Calculated properties

Crystal  Symmetry  Case  Functional  Remark  Theoretical band gap [eV]  measured
triclinic C$_{14}$N$_2$H$_6$TeSe  P1  -  HSE06+D3(BJ)  doubtful: the cell isn't fully relaxed  2.25  -
cubic Si (elemental silicon)  Ia-3  under uniaxial strain of -3% in the [110] direction  GFN1-xTB (tight binding)  -  0.00  unstrained Si (BC8, Ia-3): band gap = 0.03 eV (direct)
trigonal AlIn$_2$N$_3$  P3m1  -  DFT-LDA  -  0.34  -
orthorhombic MoP$_2$ (molybdenum diphosphide)  Cmc2$_1$  -  TM  -  0.00  band gap = 0 eV (orthorhombic Cmc21, metallic, no gap)
tetragonal AlAu$_5$Mn  P4/mmm  -  HSE  -  0.00  -
rhombohedral MgSeTe$_3$Zn$_3$  R3m  lattice parameters set to MgCd$_3$SeTe$_3$ values  GGA-PBEsol  -  0.72  -
rhombohedral HLiMgSe  R-3m  -  TASK  -  4.67  -
orthorhombic Se$_5$Ta$_2$  Pmmn  -3% (001) biaxial strain  DD-r2SCANH  -  1.33  -
tetragonal Al$_5$CoCu$_3$Ni  P4mm  -  GGA-PBEsol  -  0.00  -
titanium(IV) oxide-II  -  -  MS1  -  2.94  TiO2 (Pbcn): band gap = 3.18 eV (powder, nanostructure, valence-loss EELS and UV-VIS diffuse reflectance)
CaLaAuCd  F-43m  -  HSEsol  -  0.00  -
tetragonal Ba$_2$OSe  P4/nmm  -  GGA-PBEsol  -  1.94  -
tetragonal MnNi$_2$PtW$_2$  P4mm  -1.6% (100) biaxial strain  SOGGA  -  0.00  -
AgCu7  P2/m  -  GGA-PBEsol  -  0.00  -
orthorhombic Hg$_5$STe$_4$  Imm2  +3% (010) biaxial strain  GGA-PBEsol  -  0.00  -
tetragonal Cd$_2$S$_2$SeTeZn$_2$  P4/mmm  -  HSE  -  0.00  -